Calculated properties

Compound & Space group & Functional & Cell volume per atom [Å³ per atom] & experiment \\
\hline
CaBi & #123 & r²SCAN & 30.7 & - \\
BaSrHfS$_{4}$ & #11 & r²SCAN & 29.2 & - \\
Sr5N2S2 & C2/m & HSE06 & 25.2 & - \\
Mg$_{2}$Pd$_{3}$Sn & #164 & PET-OMat-S (machine-learned potential) & 16.9 & - \\
ZrPtSi & #189 & PET-MAD-S 1.6+D3(BJ) (machine-learned potential) & 16.2 & ZrPtSi (Pnma): volume 16.17 Å³/atom (295 K, diffraction) \\
CoGe2 & Fm-3m & r²SCAN & 14.6 & - \\
Sc$_{4}$Te$_{5}$Se & #5 & HSE06 & 29.3 & - \\
ZrNb$_{3}$Ta$_{2}$Au$_{4}$ & #38 & PBEsol & 17.6 & - \\